DFT results

Q: What does HSE06@PBE give for a two-dimensional structure of ordered W<sub>0.5</sub>Mo<sub>0.5</sub>S<sub>0.5</sub>Te<sub>1.5</sub> in Cm (2L)?
A: The calculated lowest direct band-gap energy E<sub>dir</sub> is 1.337 eV.

Q: What does HSE06@PBE give for the (010) surface of MgZn2S3 in Cm (5.7 Å film)?
A: The calculated lowest direct band-gap energy E<sub>dir</sub> is 3.811 eV.

Q: What does revPBE give for the (11-20) surface of CdZnS2 in P3m1 (5.9 Å film)?
A: The calculated lowest direct band-gap energy E<sub>dir</sub> is 2.434 eV.

Experimentally, bulk HgSe (F-43m) has a band gap of 0.0 eV (zero-gap material).
Q: What does HSE06@PBE give for the (10-10) face of cinnabar-type HgSe in P3<sub>1</sub>21 (thickness t = 6.2 Å)?
A: The calculated lowest direct band-gap energy E<sub>dir</sub> is 1.710 eV.

Q: What does rev-vdW-DF2 give for the (100) face of ordered CdS<sub>0.4</sub>Se<sub>0.4</sub>Te<sub>0.2</sub> in Imm2 (thickness t = 8.6 Å)?
A: The calculated lowest direct band-gap energy E<sub>dir</sub> is 1.491 eV.

As measured, bulk ZrNCl (R-3m) has a smallest direct gap of 3.4 eV (at an unstated temperature, by optical absorption).
Q: What does r²SCAN give for a two-dimensional structure of β-ZrNCl (1 ML)?
A: The calculated lowest direct band-gap energy E<sub>dir</sub> is 2.467 eV.

Q: What does HSE06@PBE give for BaNCSCl in P21/m?
A: The calculated lowest direct band-gap energy E<sub>dir</sub> is 5.380 eV.

Q: What does HSE06@PBE give for the (001) face of β-Na<sub>3</sub>SbS<sub>4</sub> (thickness t = 7.1 Å)?
A: The calculated lowest direct band-gap energy E<sub>dir</sub> is 3.317 eV.

In experiments on bulk GaS (P63/mmc), the smallest direct gap is 2.83 eV (single crystal, 298 K, E0 reflection peak at zone centre, possibly excitonic, same for both polarizations).
Task: estimate the HSE06@PBE result for a two-dimensional structure of GaS in R3m (2L).
Answer: calculated lowest direct band-gap energy E<sub>dir</sub> 3.110 eV

Q: What does GLLB-SC give for Sr<sub>2</sub>NI in R-3m?
A: The calculated lowest direct band-gap energy E<sub>dir</sub> is 4.146 eV.

Measurements on bulk In2Ge2O7 (C2/m) find a band gap of 4.43 eV.
Task: estimate the HSE06@PBE result for the (110) surface of thortveitite-type In2Ge2O7 in C2/m (16.0 Å film).
Answer: calculated lowest direct band-gap energy E<sub>dir</sub> 3.361 eV

Task: estimate the r²SCAN result for TeCrO6 in Pm, monoclinic.
Answer: calculated lowest direct band-gap energy E<sub>dir</sub> 1.548 eV

Experiment gives GeSe (Pnma) a smallest direct gap of 1.52 eV (nanostructure, 4 layers, diffuse reflectance).
Task: estimate the HSE06@PBE result for a sheet of alpha-GeSe in Pnma (4 layers).
Answer: calculated lowest direct band-gap energy E<sub>dir</sub> 1.386 eV

Task: estimate the PBE result for In<sub>2</sub>GaAl<sub>3</sub>N<sub>6</sub> in P31m.
Answer: calculated lowest direct band-gap energy E<sub>dir</sub> 1.447 eV

Q: What does LDA give for the (010) surface of AlInGa4As6 in Cm (6.1 Å film)?
A: The calculated lowest direct band-gap energy E<sub>dir</sub> is 0.492 eV.

As measured, bulk ZnSnO3 (R-3) has a band gap of 3.7 eV (powder, optical absorption).
Q: What does HSE06@PBE give for the (100) face of ZnSnO<sub>3</sub> in C2/m (thickness t = 18.9 Å)?
A: The calculated lowest direct band-gap energy E<sub>dir</sub> is 2.296 eV.